Calculated properties

hafnium triselenide in P21/m / r2SCAN+D3(BJ) / theoretical band gap: 0.53 eV [experiment: band gap 1.02 eV]
SnSc2MgO6, (10-10)-oriented slab, ~9 Å thick, indexed on the ordered crystal's axes, outermost Sc replaced by Ga / HISS / theoretical band gap: 2.97 eV
MnCr5, (100)-oriented slab, approximately 13 Å thick, {100} in cubic notation, with molybdenum replacing the outermost chromium / DFT-HSE06 / theoretical band gap: 0.00 eV
TaHf2Si2, (100)-oriented slab, ~14 Å thick, indexed on the ordered crystal's axes, outermost Hf replaced by Zr / DFT-HSE06 / theoretical band gap: 0.00 eV
SrCaRuGa in Pm / DFT-HSE06 / theoretical band gap: 0.00 eV
Cs2PtF4Cl2 in I4/mmm, (100) surface, 3.5 Å film / HSE12 / theoretical band gap: 4.42 eV
MoZrHf(100) in I4mm, 6.7 Å thick / r2SCAN+SOC / theoretical band gap: 0.00 eV
Ta3Mo4 in I4/mmm / TASK / theoretical band gap: 0.00 eV